Simulation summary

crystal; symmetry; case; measured; theory; remark; result
Ta(HBr)NBr adsorbed on N-terminated ε-TaN(10-11); -; -; -; r²SCAN+rVV10//rev-vdW-DF2; "the same calculation in rev-vdW-DF2 missed its lab check; some starts fell apart, so it may be short-lived"; formation energy taking Ta(s), HBr(g), NH3(g) and H2(g) as the reference states -3.80 eV
InGaZnO4; P2/m; Zn on In's site, with its cations ordered, in its lowest form at each charge; -; DD-r²SCAN; not checked against measurements; "lowest eigenvalue of the elastic dipole tensor in charge state -1, with the Fermi level at the VBM (positive for lattice expansion) -6.9 eV; second-largest principal value of the elastic dipole tensor Pij at q = -1 with the Fermi level at the valence band edge (positive sign for expansion) -5.2 eV; largest principal value of the elastic dipole tensor in charge state -1 with the Fermi level at the VBM (positive for lattice expansion) -4.4 eV"
Ir4 cluster on Cu(111); -; adsorption only, no surface reaction; -; PBEsol; "the same calculation in r2SCAN+rVV10 missed its lab check; a larger cell may hold a lower, longer shape"; energy of the heaped or upright form less the flat-lying form 1.70 eV
the reaction CCHCHCHCCC* → CCCHCHCCC* + H* on Mo(110); -; -; -; rev-vdW-DF2; "this method missed its lab check; the barrier may be far too high, as the path may not begin at the reactant's lowest pose"; activation barrier relative to the adsorbed reactant 0.51 eV
gaseous RhMe; -; name: methylrhodium; -; PBE0-D3(BJ)//ωB97X-D3(BJ); "the singlet is spin-contaminated, so the true gap may differ much; a ground state's spin is unsure"; Eel(S = 0) − Eel(S = 1) 0.22 eV
reaction Cu(s) + Zn(C2H5)2(g) → CuZn(s) + 3/2 C(s) + 5/2 CH4(g); -; -; -; rev-vdW-DF2; this method missed its lab check, putting depositions too far uphill; "electronic energy change of the reaction, ΔE -2.45 eV; ΔG_rxn (200 °C, each gas at 1 bar) -3.23 eV; ΔG_rxn (300 °C, each gas at 1 bar) -3.38 eV; ΔG_rxn (400 °C, each gas at 1 bar) -3.52 eV"
amorphous indium gallium zinc oxide with an atomic ratio of In:Ga:Zn = 4:2:3; -; "In atom (bonded to 5 O; 2.78 Å from the defect) at interstitial H (charge +1; as a hydroxyl; nearest metals Ga at 2.5 Å, In at 2.5 Å, In at 2.6 Å, Ga at 2.7 Å and In at 2.8 Å)"; -; LAK on r²SCAN geometries; "such values missed their lab check, which had only other elements; a learned potential made the glass"; nuclear quadrupole interaction constant C_Q(¹¹⁵In) 186 MHz
free pair of neutral palladium and indium atoms; -; lowest state found, E(AB) − E(A) − E(B); -; scalar-relativistic PBE0; not checked against measurements; "interaction energy at a separation of 1.4 Å 44.22 eV; interaction energy at a separation of 1.5 Å 27.54 eV; interaction energy at a separation of 1.6 Å 16.68 eV; interaction energy at a separation of 1.8 Å 5.046 eV; interaction energy at a separation of 2 Å 0.254 eV; interaction energy at a separation of 2.2 Å -1.561 eV"
HfZrO4; P21; H on O's site, an ordered alloy, on the 2a site with 2 Zr + 1 Hf + 1 O neighbours at a mean 2.21 Å, with the pure elements as reservoirs; -; rev-vdW-DF2 with HSE06 band edges; not checked against measurements; "defect formation energy at mid-gap 4.05 eV; most stable charge state with the Fermi level at midgap 1 e"
Si(001)-2×1 surface with a single subsurface As atom beneath the reactive site, otherwise clean; -; reaction Cl* + H* → HCl(g) (recombinative desorption) at the two atoms of one dimer (Si-Cl and Si-H), in-plane supercell area 2.36 nm²; -; RPBE//r²SCAN+rVV10; not checked against measurements; energy of reaction to the separated products 2.32 eV
gas-phase reaction BiH2Cl → BiH2 + Cl; -; -; -; r²SCAN-D4//PBE0-D3(BJ); not checked against measurements; bond dissociation enthalpy, ΔH_298 299.2 kJ mol⁻¹
gaseous GeF(NH2)3; -; name: triaminofluorogermane; -; PBE0-D3(BJ)//ωB97X-D3(BJ); not checked against measurements; "vertical ionization potential 9.83 eV; ionization energy (adiabatic) 8.91 eV"
TiSi2; Fddd; with a the shortest axis and c the longest; a = 4.8, b = 8.268, c = 8.552 Å (diffraction, on the paper's own axes); r²SCAN; -; "lattice parameter a 4.783 Å; b-axis lattice constant 8.236 Å; lattice parameter c 8.526 Å"
amorphous Ta2O5 film surface with an areal OH density of 4.7/nm²; -; reaction O-H* + Si(nPr)(OMe)3 → O-Si(nPr)(OMe)2* + MeOH (Si(nPr)(OMe)3 = trimethoxy(propyl)silane), 1.27 nm² slab cell, gas phase at 10 Pa; -; transition-state theory on r²SCAN+rVV10; "not checked against measurements; one patch of a glass that a learned potential made; other bonds change too; the slab has a lower form"; "Ea,des of the gaseous product at 250 °C (Arrhenius) 0.71 eV; log10 of the frequency factor for desorption of the gaseous product in s⁻¹ at 250 °C 16.1; log10 k_des (k_des in s⁻¹) for the gaseous product at 250 °C 9.3"
an antiparallel bilayer of SnSe2 on HfSe2 in AbC AcB stacking; -; sites lettered from the bottom, anions in capitals, strained to a common lattice; -; HSE06-D3(BJ) on r²SCAN+rVV10 geometries; not checked against measurements; potential step (top vacuum minus bottom vacuum) 15.2 mV
gaseous Ir(CO); -; name: carbonyliridium; -; binary-encounter-Bethe (BEB) theory on Hartree-Fock orbitals with an ωB97M-V threshold; "not checked against measurements; Hartree-Fock's electronic state may differ from DFT's"; "peak electron-impact TICS 8.94 Å²; electron ionization (EI) cross-section peak energy 78 eV"